trigonal LaInSi2 (space group P-3m1), -1.5% biaxial strain in the (11-20) plane; PET-OMAD-S (machine-learned potential) (remark: without LO-TO splitting); maximum zone-center phonon frequency (no LO-TO splitting) 309 cm^-1
orthorhombic Eu4AgAs (space group Cmmm); HSE06+D3(BJ) (remark: without LO-TO splitting); maximum zone-center phonon frequency (no LO-TO splitting) 127 cm^-1
zincblende cadmium telluride (space group F-43m); PBEsol (remark: without LO-TO splitting); maximum zone-center phonon frequency (no LO-TO splitting) 142 cm^-1 [experimental value: highest zone-centre phonon 141 cm⁻¹ (Raman scattering)]
tetragonal YPt6Sb (space group P4/mmm); PBEsol (remark: without LO-TO splitting); maximum zone-center phonon frequency (no LO-TO splitting) 210 cm^-1
monoclinic ordered Ba0.5Sr0.5MoO4 (space group Pm), +1.6% biaxial strain in the (100) plane, other dimensions held; HSE06 (remark: without LO-TO splitting); maximum zone-center phonon frequency (no LO-TO splitting) 952 cm^-1 [experimental value: unstrained Ba0.5Sr0.5MoO4 (alloy, I41/a): highest zone-centre phonon 892 cm⁻¹ (FT-Raman)]
monoclinic TaNO (space group C2/m); r²SCAN (remark: without LO-TO splitting); maximum zone-center phonon frequency (no LO-TO splitting) 972 cm^-1 [experimental value: TaNO (P21/c): highest zone-centre phonon 835 cm⁻¹ (powder, Raman at ambient conditions)]
cubic Fe2Rh (space group Fd-3m); HISS (remark: doubtful; without LO-TO splitting); maximum zone-center phonon frequency (no LO-TO splitting) 434 cm^-1
trigonal Co2AlGe2 (space group P-3m1); PET-OMat-S (machine-learned potential) (remark: without LO-TO splitting); maximum zone-center phonon frequency (no LO-TO splitting) 342 cm^-1
TlAlS2 (space group I4/mcm); PET-OMat-S (machine-learned potential) (remark: without LO-TO splitting); maximum zone-center phonon frequency (no LO-TO splitting) 477 cm^-1
KTlSeS (space group Ima2), +2.25% uniaxial strain along [010], other dimensions held; PBEsol (remark: without LO-TO splitting); maximum zone-center phonon frequency (no LO-TO splitting) 267 cm^-1
monoclinic ordered K0.4Na0.6H (space group C2/m); r²SCAN (remark: without LO-TO splitting); maximum zone-center phonon frequency (no LO-TO splitting) 936 cm^-1
orthorhombic La4PtIn3 (space group Pmm2), on the lattice of La4NiIn3; r²SCAN (remark: without LO-TO splitting); maximum zone-center phonon frequency (no LO-TO splitting) 153 cm^-1